DFT results

tetragonal PdTa (P4/nmm), +1.6% uniaxial strain along [100], other dimensions held | PBEsol (remark: without LO-TO splitting) | highest optical phonon frequency at Γ 190 cm-1
hexagonal Cr$_{3}$N (P6$_{3}$22), -3% biaxial strain in the (0001) plane | HSE06 | calculated energy band gap 0.00 eV
KSrCO3F (P-6m2), -3% biaxial strain in the (0001) plane | PBEsol | elastic strain energy 13.19 meV per atom | mean in-plane normal stress in the tension-positive convention -4.418 GPa
B2 ScZn (Pm-3m) | PET-OMAD-S (machine-learned potential) | average volume per atom 18.0 Å3/atom [lab value: volume = 18.80 Å³/atom (diffraction)]
tetragonal InNb$_{5}$ (P4/mmm), +3.6% biaxial strain in the (001) plane, other dimensions held | PBEsol | lowest zone-center optical phonon frequency (negative if imaginary) 85.39 cm-1
Ga2Se2Te (I41md), +0.5% uniaxial strain along [001] | r2SCAN (remark: without LO-TO splitting) | highest optical phonon frequency at Γ 285 cm-1
monoclinic Na$_{2}$RbSc$_{3}$Te$_{6}$ (Cm) | LDA | average volume per atom 29.1 Å3/atom
TiNbGe (P-62m) | HSE06 (remark: doubtful: it includes the strain energy of another functional's geometry) | enthalpy of formation -0.67 eV atom⁻¹
hexagonal HfZr$_{2}$ (P$\bar{6}$2m) | r2SCAN | enthalpy of formation 0.00 eV atom⁻¹
tetragonal CuRu (P4/mmm) | PET-OMAD-S (machine-learned potential) | elastic tensor component C$_{44}$ 92.86 GPa | Poisson's ratio (Voigt–Reuss–Hill average) 0.409
orthorhombic AuLaSi (Pmmm) | r²SCAN+D3(BJ) (remark: doubtful: it includes the strain energy of another functional's geometry) | enthalpy of formation -0.93 eV atom⁻¹
monoclinic Gd$_{2}$O$_{7}$Si$_{2}$ (C2/m), at 5 GPa | r2SCAN (remark: without LO-TO splitting) | highest optical phonon frequency at Γ 1081 cm-1